Computed values

| Crystal | Symmetry | System | measured | Theory | Calculated smallest direct gap [eV] |
|---|---|---|---|---|---|
| BrCaI2K (010) | P21/m, No. 11 | 4.6 Å slab | - | PBEsol | 4.103 |
| Br3KSr (100) | Cmcm, No. 63 | 8.8 Å slab | - | PBEsol | 3.611 |
| La2WN4 | Fddd | (010) surface, 13.3 Å film | - | HSE06 | 2.200 |
| Ag2S2SeTe (010) | Cmc21, No. 36 | 12.6 Å slab | - | r2SCAN | 1.267 |
| Cd3Mg2SSe4 (11-20) | R3m, No. 160 | 6.3 Å slab | - | HISS | 3.193 |
| BaCuFSe | P4/nmm, No. 129 | - | band gap = 3.0 eV (298 K, bulk sample, undoped) | HISS+SOC | 2.928 |
| La2NiZnO6 | R-3 | (11-20) surface, 8.2 Å film | - | PBEsol | 0.444 |
| Zr2N2Te | P63/mmc | (11-20) surface, 7.3 Å film | - | r2SCAN | 1.019 |
| Cl6CsI (11-20) | R-3m, No. 166 | 5.0 Å slab | - | HSEsol | 3.084 |
| AgP2BiSe6 | R-3 | - | smallest direct gap = 1.67 eV (20 K, micro-thermoreflectance) | HSE06@PBE | 2.019 |
| CdInPSe (11-20) | R3m, No. 160 | 10.5 Å slab | - | r2SCAN+D4 | 1.557 |
| O2SrTl2 | R-3m, No. 166 | ultrathin sheet, 2-layer slab | - | HISS | 2.968 |